Calculated properties

CoCuAl₂ (P4/mmm) (uniaxial strain ε = +3% along [001]) was studied in DFT (PBEsol), where its magnetization M equals 0.00 μB/atom.

Within hybrid DFT (HSE06), K4InTaCl12 (R-3m) is found to have a calculated band gap Eg of 2.84 eV.

CuMnO₂ (P1̄) was studied in DFT (r2SCAN), where its cell volume per atom equals 11.5 Å^3/atom. In experiments on CuMnO2 (C2/m), the volume is 11.38 Å³/atom (diffraction).

PdPt₃ (P4/mmm) (using the PdNi₃ cell parameters) was studied in PW91, where its average DOS within approximately ±0.2 eV of the Fermi level equals 1.208 states/eV per atom and its mean Fermi velocity ⟨vF⟩ equals 4.589 10⁵ m/s.

WSeTe (P6̄m2) was studied in DFT-LDA, where its ΔEf equals -0.34 eV atom⁻¹.

Within DFT (PBE), ZrNbN2 (P4/mmm) (+3.6% biaxial strain in the (001) plane, other dimensions held) (remark: without LO-TO splitting) is found to have a highest Γ-point phonon frequency of 470 cm^-1.

ordered ZnSe₀.₅Te₀.₅ (P3m1) (-0.5% biaxial strain parallel to (112̄0)) was studied in PBE+D3, where its cell volume per atom equals 26.3 Å^3/atom.

Within PBE+D3(BJ), VAsCl (P3m1) (+2% biaxial strain parallel to (0001)) is found to have a cell volume per atom of 17.8 Å^3/atom.

FePtPdNi (Pmmm) (biaxially strained by +2.4% in the (010) plane, cell otherwise fixed) was studied in EAM (force field), where its elastic strain energy equals 17.90 meV atom⁻¹ and its mean biaxial stress (tension positive) equals 8.791 GPa.

D022 VNi₃ (I4/mmm) (P = 3 GPa) was studied in DFT (PBEsol), where its unit cell dimension a equals 3.466 Å, its cell parameter along the c axis equals 7.081 Å, its mass density equals 8.865 g cm⁻³, its average distance from each atom to its closest neighbor equals 2.451 Å, its shortest Ni–X distance (X in the first shell) equals 2.451 Å and its longest Ni–X distance (X = first-shell neighbor) equals 2.477 Å. In experiments on VNi3 (D022, I4/mmm) at ambient pressure, a = 3.542, c = 7.173 Å.

Within DFT (PBEsol), Li₁₆TaNbP₈O (R3) (+1.5% biaxial strain parallel to (0001)) is found to have an electron effective mass of 0.64 m₀.

A free-standing 2D crystal of GeSe (+3% in-plane biaxial strain) was studied in DFT (PBEsol), where its calculated band gap Eg equals 1.13 eV.

Sr₂ZrSnO₆ (Fm3̄m) was studied in DFT (PBEsol), where its unit cell dimension a equals 8.193 Å, its mass density equals 5.811 g cm⁻³ and its average distance from each atom to its closest neighbor equals 2.212 Å.

Within DFT (PBE), hcp Cu is found to have a compression modulus of 138 GPa. In experiments on Cu (Fm-3m), the bulk modulus is 135.3 GPa (single crystal, from literature single-crystal elastic constants).

W2STe3 (P-3m1) was studied in rev-vdW-DF2, where its mass density equals 9.253 g cm⁻³, its average distance from each atom to its closest neighbor equals 2.637 Å, its unit cell dimension a equals 3.438 Å, its cell parameter along the c axis equals 27.43 Å and its average W-site bond length (6 nearest neighbors) equals 2.660 Å.

ZrSnSe4 (P2/m) was studied in PBE+D3(BJ), where its compression modulus equals 35 GPa.

BaCoFeF₇ (C2) was studied in DFT (r2SCAN), where its magnetization M equals 0.00 μB/atom.

ordered PbS₀.₁₂₅Se₀.₅Te₀.₃₇₅ (P3m1) was studied in GLLB-SC, where its electron effective mass equals 0.42 m₀.

In₂GaAlS₅O (Cm) (uniaxial strain ε = -2.4% along [010]) was studied in mBJ (remark: doubtful), where its hole eff. mass (directional harmonic avg.) equals 0.786 m₀.

Within rev-vdW-DF2, GaBNAs (P3m1) is found to have a unit cell dimension a of 3.178 Å, a cell parameter along the c axis of 19.70 Å, a mass density of 4.901 g cm⁻³ and an average distance from each atom to its closest neighbor of 1.952 Å.

Within DFT-LDA, cubic BaZrO3 (Pm-3m) (at 1.5 GPa) is found to have a lowest zone-center optical phonon frequency (negative if imaginary) of 104.8 cm^-1, a direction-averaged optical dielectric constant of 4.924, a zero-frequency electronic refractive index (directional average) of 2.219 and a birefringence (ne − no) of 0.000. In the lab, BaZrO3 (Pm-3m) at ambient pressure shows an electronic permittivity of 4.

Within DFT (PBEsol), BaLu₂Zr (P6̄m2) is found to have a calculated band gap Eg of 0.00 eV.

Sr2SO (P4/mmm) was studied in DFT (PBEsol), where its mass density equals 4.159 g cm⁻³, its average distance from each atom to its closest neighbor equals 2.813 Å, its unit cell dimension a equals 3.978 Å, its cell parameter along the c axis equals 5.634 Å and its average Sr-site bond length (6 nearest neighbors) equals 2.814 Å.

Within LDA (VWN), HfNiAl2 (I4/mmm) (at 4.5 GPa) is found to have an average DOS within approximately ±0.2 eV of the Fermi level of 0.629 states/eV per atom.

Within DFT (PBE), CoNi₂Cu₂ (R3m) (+1% biaxial strain parallel to (0001)) is found to have a magnetization M of 0.52 μB/atom.

Within PET-OMAD-S (machine-learned potential), TiNbN₂ (C2/m) is found to have a ΔEf of -1.58 eV atom⁻¹.

AlB₃N₄ (P4̄m2) (+1.5% biaxial strain parallel to (110)) was studied in GFN1-xTB (tight binding), where its cell volume per atom equals 7.3 Å^3/atom.

Within PET-OMat-S+D3(BJ) (machine-learned potential), HfO₂ (P3̄m1) is found to have a cell volume per atom of 13.7 Å^3/atom. In experiments on HfO2 (P21/c), the volume is 11.53 Å³/atom (diffraction).

Ta₂Nb₂TiC₅ (Cm) (-1.2% biaxial strain parallel to (010)) was studied in DFT (PBE), where its cell volume per atom equals 10.9 Å^3/atom.

Within DFT (PBE), KCu₂Se₂ (I4/mmm) (P = 1.5 GPa) is found to have an average DOS within approximately ±0.2 eV of the Fermi level of 0.568 states/eV per atom.

Within DFT (PBEsol), CuSbS₂ (R3m) is found to have a calculated band gap Eg of 0.00 eV. Experiment gives CuSbS2 (Pnma) a band gap of 1.5 eV (approximate).

Within DFT (r2SCAN), TiNiGeV (Pmn2₁) is found to have an average DOS within approximately ±0.2 eV of the Fermi level of 0.921 states/eV per atom.